Calculated properties

Formula & Space group & Case & Functional & Remark & Result & experiment \\
\hline
orthorhombic osmium diboride (110) surface & - & - & r2SCAN+rVV10 & - & surface energy per unit area 2.44 J m-2 & - \\
PtCu₂₆ & #225 & - & r2SCAN & - & E_form -0.02 eV per atom & - \\
Y₃Os₈B₆ & #69 & - & r2SCAN+rVV10 & - & total magnetic moment per atom 0.00 μB per atom & - \\
β-Ga2O3 & C2/m & Sn on Ga's site & the study of a defect (r2SCAN, against HSE06's band edges) & - & formation energy of the defect with the Fermi level at mid-gap, under growth conditions that favour it -0.74 eV & - \\
L21 Cu₂HfAl (331) surface & - & - & r2SCAN+rVV10 & - & E_vac − EF 4.13 eV & - \\
LiSn₃ (116) surface & #139 & - & r2SCAN+rVV10 & - & surface energy per unit area 0.53 J m-2 & - \\
Sc2Au3 & I4/mmm & - & r2SCAN & - & total magnetic moment per atom 0.00 μB per atom & - \\
D022-scandium trialuminide (101) surface & - & - & r2SCAN+rVV10 & - & E_vac − EF 4.34 eV & - \\
HfSi₃₁ & #217 & - & HSE06 & - & total magnetic moment per atom 0.00 μB per atom & - \\
β-lithium orthophosphate & - & gap: HSE06, wavelength: 589, thickness: 500 & r2SCAN with independent particles and HSE06's gap, at 589 nm & - & refractive index at 589 nm (for photon energies below the direct gap) 1.57; birefringence at 589 nm (if below the direct band gap) 0.003 & - \\
CeRhSi₂ & #63 & - & r2SCAN+rVV10 & - & mean atomic volume 18.2 A^3/atom & - \\
Ba₂AgO₂Cl (101̄4) surface & #166 & - & r2SCAN & - & IP 4.10 eV & - \\
BaGaSiH & #156 & - & r2SCAN & - & E_form -0.53 eV per atom & - \\
Pa₃Al & #139 & - & r2SCAN+rVV10 & - & E_form -0.12 eV per atom & - \\
Ga₂₇As₂₆S & #216 & - & r2SCANh & - & E_form -0.47 eV per atom & - \\
Zr2ON2 & C2/m & Y on Zr's site & r2SCAN, against HSE06's band edges & - & acceptor level above the VBM 0.15 eV; deepest defect transition level, from the nearer of the VBM and CBM 0.15 eV & - \\
Y2Ir2Al & Immm & - & r2SCAN & - & total magnetic moment per atom 0.00 μB per atom & - \\
Ca₁₅NiS₁₆ & #139 & without spin polarization & r2SCAN & - & E_form -2.25 eV per atom & - \\
ScIn₃ & #139 & - & r2SCAN+rVV10 & - & bulk modulus B0 70 GPa & - \\
AlB2-type vanadium diboride & - & - & r2SCAN+rVV10 & - & total magnetic moment per atom 0.00 μB per atom & - \\
AlB2-type tantalum diboride (101̄1) surface & #191 & - & LDA & - & E_vac − EF 4.75 eV & TaB2 (P6/mmm): work function 4.09 eV (298 K) \\
SrAlSiH & P3m1 & (11-20) surface & r2SCAN+rVV10 & - & IP 4.15 eV & - \\
cubic indium monophosphide & #216 & - & an optimally tuned hybrid with spin-orbit coupling & - & computed VBM–CBM gap 1.58 eV & band gap 1.34 eV (298 K) \\
Sc2Au & Pnma & - & LDA & - & mass density 7.96 g/cm³; electronic density of states at the Fermi level N(EF) 0.87 per eV per atom & - \\
diamond cubic elemental silicon & #227 & - & r2SCAN & - & mean atomic volume 20.2 A^3/atom & volume 20.02 Å³/atom (298 K, diffraction) \\
Y₂AsSe & #123 & - & r2SCAN+rVV10 & - & mass density 5.75 g/cm³; decomposition energy (negative if stable) 9 meV/atom; atomisation energy per atom 5.61 eV per atom; electronic density of states at the Fermi level N(EF) 0.30 per eV per atom & - \\
Heusler ScAu₂In & - & - & PBEsol & - & mean atomic volume 18.7 A^3/atom & volume 18.73 Å³/atom (diffraction) \\
Sr2CuO2Br & R-3m & - & HSE06 & - & computed VBM–CBM gap 4.20 eV & - \\
Y₂SbTe & #123 & - & r2SCAN+rVV10 & - & mass density 6.08 g/cm³; decomposition energy (negative if stable) 6 meV/atom; atomisation energy per atom 5.02 eV per atom; electronic density of states at the Fermi level N(EF) 0.35 per eV per atom & - \\
TiSi₃₁ (321) surface & #217 & - & r2SCAN & perhaps lowered by a distortion & surface energy per unit area 1.50 J m-2 & - \\
Mg₂₆FeO₂₇ & #225 & - & r2SCAN & - & mean atomic volume 9.3 A^3/atom & - \\
Ga27As26N & F-43m & - & r2SCAN & - & E_form -0.43 eV per atom & - \\